Compound; Space group; experiment; Theory; Volume per atom [A^3/atom]
SrCrTiO6; P-1; -; r²SCAN; 14.0
BaAu2S2; No. 141; volume 26.10 Å³/atom (293 K, diffraction); r²SCAN; 27.1
Cu3GeSi2O9; No. 11; -; r2SCAN+U; 11.8
antiperovskite La3AlN; Pm-3m; -; r²SCAN; 26.6
Ti6MnGe; No. 11; -; r²SCAN; 16.4
iron disilicide; No. 62; FeSi2 (P4/mmm): volume 12.47 Å³/atom (diffraction); r²SCAN; 12.4
TlBiO4; No. 26; -; r²SCAN; 14.7
TcMn6Os; P-6m2; -; GGA-PBEsol; 11.3
cubic elpasolite Cs2NaEuF6; -; -; r2SCAN+rVV10; 18.3
PbSnTe2; No. 123; -; r2SCAN+rVV10; 33.0
GeMo2O7; P21; -; r2SCAN+rVV10; 10.6
SrYSnSb3; No. 156; -; r²SCAN; 32.4